First-principles data

## Sc3AsS2 (space group Immm)
r2SCAN results
width of the hyperbolic energy window: 0.00 eV
CIE 1976 a,b chroma: 10
L*: 49
colour coordinate a*: 0.00
yellowness (b*): -10
lowest plasma energy ħω_p over all polarisations: 5.08 eV

## SrSn2Se4 (space group Ama2)
r2SCAN results
cell volume per atom: 30.5 A^3/atom
observed: SrSn2Se4 (Fdd2): volume 28.99 Å³/atom (293 K, diffraction)

## GeNCl (space group Pmmn)
r2SCAN+D4 results
cell volume per atom: 16.0 A^3/atom

## BaSbAsO6 (space group P312)
r2SCAN results
net magnetization: 0.00 μB/atom

## Mg8PdHg (space group P4/mmm)
r2SCAN results
enthalpy of formation: -0.19 eV/atom

## SrAsH (space group R3m)
r2SCAN results
calculated Kane energy E_P of the lowest direct interband transition: 1.65 eV
calculated absorption onset offset E_onset − E_g: 1.00 eV

## CsCl-type MgRh (space group Pm-3m)
PBEsol, at 300 K with vibrations results
atomic volume at 300 K with phonon contributions (PBEsol): 14.84 A^3/atom
observed: volume 14.88 Å³/atom (diffraction)

## LiPd7 (space group Fm-3m)
r2SCAN results
cell volume per atom: 14.6 A^3/atom